[r²SCAN+rVV10] Sr2Ca3Sb4 [P2_1/c, #14], 600 K: κ_L along a = 0.46 W/(m K), κ_L along b = 0.49 W/(m K), lattice thermal conductivity along [001] = 0.48 W/(m K)
[r2SCAN meta-GGA] gittinsite (CaZrSi2O7), 600 K: lattice thermal conductivity = 2.0 W/(m K), κ_L (isotopically pure) = 2.0 W/(m K), lattice thermal conductivity including grain-boundary scattering (100 nm grains) = 1.9 W/(m K), phonon thermal diffusivity D_ph = 0.70 mm²/s, volumetric heat capacity at constant volume = 2.93 MJ/(m³ K), heat-capacity-weighted mean anharmonic linewidth relative to frequency (%) = 6.5
[r2SCAN meta-GGA] BaPdTeO6 [P312], at 600 K: lattice thermal conductivity = 4.0 W/(m K), κ_L (isotopically pure) = 4.0 W/(m K), lattice thermal conductivity including grain-boundary scattering (100 nm grains) = 3.4 W/(m K), phonon thermal diffusivity D_ph = 1.6 mm²/s, volumetric heat capacity at constant volume = 2.49 MJ/(m³ K), heat-capacity-weighted mean anharmonic linewidth relative to frequency (%) = 1.8
[r²SCAN+U] Cr2SiO4 [Fddd, #70], 300 K: lattice thermal conductivity = 14 W/(m K), κ_L (isotopically pure) = 14 W/(m K), lattice thermal conductivity including grain-boundary scattering (100 nm grains) = 8.6 W/(m K), phonon thermal diffusivity D_ph = 5.3 mm²/s, volumetric heat capacity at constant volume = 2.65 MJ/(m³ K), heat-capacity-weighted mean anharmonic linewidth relative to frequency (%) = 1.4
[r2SCAN meta-GGA] K2Na4Be2O5 [P4_2/mnm, #136], 600 K: lattice thermal conductivity = 1.8 W/(m K), κ_L (isotopically pure) = 1.8 W/(m K), lattice thermal conductivity including grain-boundary scattering (100 nm grains) = 1.7 W/(m K), phonon thermal diffusivity D_ph = 0.64 mm²/s, volumetric heat capacity at constant volume = 2.85 MJ/(m³ K), heat-capacity-weighted mean anharmonic linewidth relative to frequency (%) = 7.8
[r2SCAN meta-GGA] MgTi2O5 [Cmcm, #63], 300 K: lattice thermal conductivity = 4.3 W/(m K), κ_L (isotopically pure) = 4.3 W/(m K), lattice thermal conductivity including grain-boundary scattering (100 nm grains) = 3.6 W/(m K), phonon thermal diffusivity D_ph = 1.9 mm²/s, volumetric heat capacity at constant volume = 2.31 MJ/(m³ K), heat-capacity-weighted mean anharmonic linewidth relative to frequency (%) = 3.2
[r2SCAN meta-GGA] Zn2(TeO3)F2 [Pnma, #62], 300 K: lattice thermal conductivity = 2.6 W/(m K), κ_L (isotopically pure) = 2.6 W/(m K), lattice thermal conductivity including grain-boundary scattering (100 nm grains) = 2.1 W/(m K), phonon thermal diffusivity D_ph = 0.94 mm²/s, volumetric heat capacity at constant volume = 2.75 MJ/(m³ K), heat-capacity-weighted mean anharmonic linewidth relative to frequency (%) = 3.6
[r²SCAN+rVV10] ZrTeSe4 [P2/m, #10], 300 K: κ_L along a = 1.1 W/(m K), κ_L along b = 4.7 W/(m K), lattice thermal conductivity along [001] = 4.5 W/(m K)
[r²SCAN+rVV10] Cd3Mn2Te5 [I-4m2, #119], 300 K: lattice thermal conductivity = 3.7 W/(m K), κ_L (isotopically pure) = 3.8 W/(m K), lattice thermal conductivity including grain-boundary scattering (100 nm grains) = 1.9 W/(m K), phonon thermal diffusivity D_ph = 3.1 mm²/s, volumetric heat capacity at constant volume = 1.22 MJ/(m³ K), heat-capacity-weighted mean anharmonic linewidth relative to frequency (%) = 1.9
[r2SCAN meta-GGA] Al2GeSe [I-42d], at 300 K: κ_L along a = 23 W/(m K), κ_L along b = 23 W/(m K), lattice thermal conductivity along [001] = 22 W/(m K)
[r2SCAN meta-GGA] LiBeBO3 [P-1], at 600 K: κ_L along a = 11 W/(m K), κ_L along b = 11 W/(m K), lattice thermal conductivity along [001] = 5.3 W/(m K)
[r2SCAN meta-GGA] FeB [Cmcm], at 600 K (remark: metallic, and in good metals electrons carry most of the heat; the lattice part leaves out scattering by electrons, so may be too high): κ_L along a = 24 W/(m K), κ_L along b = 26 W/(m K), lattice thermal conductivity along [001] = 27 W/(m K)
[r2SCAN meta-GGA] Ca6Sn2NH [Fm-3m], at 600 K: lattice thermal conductivity = 1.8 W/(m K), κ_L (isotopically pure) = 1.8 W/(m K), lattice thermal conductivity including grain-boundary scattering (100 nm grains) = 1.6 W/(m K), phonon thermal diffusivity D_ph = 1.1 mm²/s, volumetric heat capacity at constant volume = 1.68 MJ/(m³ K), heat-capacity-weighted mean anharmonic linewidth relative to frequency (%) = 7.9
[r2SCAN meta-GGA] BaNbO2N [P4mm, #99], 300 K: lattice thermal conductivity = 10 W/(m K), κ_L (isotopically pure) = 10 W/(m K), lattice thermal conductivity including grain-boundary scattering (100 nm grains) = 6.8 W/(m K), phonon thermal diffusivity D_ph = 4.5 mm²/s, volumetric heat capacity at constant volume = 2.26 MJ/(m³ K), heat-capacity-weighted mean anharmonic linewidth relative to frequency (%) = 1.8
[r²SCAN+rVV10] Nd4S3Br6 [C2/c], at 300 K: κ_L along a = 0.52 W/(m K), κ_L along b = 0.52 W/(m K), lattice thermal conductivity along [001] = 0.82 W/(m K)
[r2SCAN meta-GGA] La4O4Se3 [Amm2, #38], 300 K: κ_L along a = 4.6 W/(m K), κ_L along b = 5.9 W/(m K), lattice thermal conductivity along [001] = 2.8 W/(m K)
[r2SCAN meta-GGA] RuIrF6 [R-3, #148], 600 K: lattice thermal conductivity = 8.2 W/(m K), κ_L (isotopically pure) = 8.2 W/(m K), lattice thermal conductivity including grain-boundary scattering (100 nm grains) = 6.4 W/(m K), phonon thermal diffusivity D_ph = 2.6 mm²/s, volumetric heat capacity at constant volume = 3.21 MJ/(m³ K), heat-capacity-weighted mean anharmonic linewidth relative to frequency (%) = 4.4
[r2SCAN meta-GGA] Ba6Sc2Al4O15 [P2/c, #13], 300 K: κ_L along a = 1.8 W/(m K), κ_L along b = 1.8 W/(m K), lattice thermal conductivity along [001] = 2.1 W/(m K)
[r²SCAN+U] NiPtO4 [Cmmm, #65], 600 K: κ_L along a = 9.9 W/(m K), κ_L along b = 5.6 W/(m K), lattice thermal conductivity along [001] = 30 W/(m K)
[r²SCAN+U] NaVF4 [P21/c], at 300 K: lattice thermal conductivity = 1.9 W/(m K), κ_L (isotopically pure) = 1.9 W/(m K), lattice thermal conductivity including grain-boundary scattering (100 nm grains) = 1.8 W/(m K), phonon thermal diffusivity D_ph = 0.72 mm²/s, volumetric heat capacity at constant volume = 2.72 MJ/(m³ K), heat-capacity-weighted mean anharmonic linewidth relative to frequency (%) = 4.6
[r2SCAN meta-GGA] Ba2La2O5 [Pnma], at 300 K: κ_L along a = 1.2 W/(m K), κ_L along b = 1.1 W/(m K), lattice thermal conductivity along [001] = 1.3 W/(m K)
[r²SCAN+rVV10] MnGeS3 [P2_1/c, #14], 300 K: lattice thermal conductivity = 1.9 W/(m K), κ_L (isotopically pure) = 1.9 W/(m K), lattice thermal conductivity including grain-boundary scattering (100 nm grains) = 1.4 W/(m K), phonon thermal diffusivity D_ph = 1.2 mm²/s, volumetric heat capacity at constant volume = 1.55 MJ/(m³ K), heat-capacity-weighted mean anharmonic linewidth relative to frequency (%) = 2.6
[r²SCAN+U] Ba6Ni5O15 [R32], at 300 K: κ_L along a = 1.9 W/(m K), κ_L along b = 1.9 W/(m K), lattice thermal conductivity along [001] = 2.5 W/(m K)
[r²SCAN+rVV10] Ba2YGaTe5 [Cmc2_1, #36], 300 K: κ_L along a = 2.6 W/(m K), κ_L along b = 0.64 W/(m K), lattice thermal conductivity along [001] = 0.92 W/(m K)
[r²SCAN+rVV10] Cd2SeS [P3m1, #156], 300 K: κ_L along a = 6.5 W/(m K), κ_L along b = 6.5 W/(m K), lattice thermal conductivity along [001] = 6.1 W/(m K)
[r2SCAN meta-GGA] BaY2O4 [Fd-3m, #227], 300 K: lattice thermal conductivity = 8.9 W/(m K), κ_L (isotopically pure) = 8.9 W/(m K), lattice thermal conductivity including grain-boundary scattering (100 nm grains) = 5.4 W/(m K), phonon thermal diffusivity D_ph = 4.5 mm²/s, volumetric heat capacity at constant volume = 1.98 MJ/(m³ K), heat-capacity-weighted mean anharmonic linewidth relative to frequency (%) = 2.0 [experiment: BaY2O4 (Pnma): thermal conductivity 3.9 W/(m K) (polycrystal, 88% dense, 298 K, laser flash with Neumann-Kopp heat capacity)]
[r2SCAN meta-GGA] La2HfO5 [Pnma, #62], 300 K: κ_L along a = 1.3 W/(m K), κ_L along b = 2.4 W/(m K), lattice thermal conductivity along [001] = 1.6 W/(m K)
[r2SCAN meta-GGA] urusovite CuAlO(AsO4), 300 K: κ_L along a = 6.7 W/(m K), κ_L along b = 8.4 W/(m K), lattice thermal conductivity along [001] = 5.7 W/(m K)
[r2SCAN meta-GGA] CuUO4 [P2_1/c, #14], 600 K: κ_L along a = 4.6 W/(m K), κ_L along b = 3.7 W/(m K), lattice thermal conductivity along [001] = 3.5 W/(m K)
[r2SCAN meta-GGA] LaY7O12 [C2/c, #15], 300 K: lattice thermal conductivity = 7.9 W/(m K), κ_L (isotopically pure) = 7.9 W/(m K), lattice thermal conductivity including grain-boundary scattering (100 nm grains) = 4.3 W/(m K), phonon thermal diffusivity D_ph = 3.6 mm²/s, volumetric heat capacity at constant volume = 2.21 MJ/(m³ K), heat-capacity-weighted mean anharmonic linewidth relative to frequency (%) = 1.5
[r2SCAN meta-GGA] AlB2 [P6/mmm], at 600 K (remark: metallic, and in good metals electrons carry most of the heat; by r2SCAN, their part is 180 W/(m K) at 300 K; the lattice part leaves out scattering by electrons, so may be too high): κ_L along a = 23 W/(m K), κ_L along b = 23 W/(m K), lattice thermal conductivity along [001] = 10 W/(m K)
[r²SCAN+U] Li3MnO4 [Pmn2_1, #31], 600 K: κ_L along a = 6.7 W/(m K), κ_L along b = 5.4 W/(m K), lattice thermal conductivity along [001] = 8.2 W/(m K)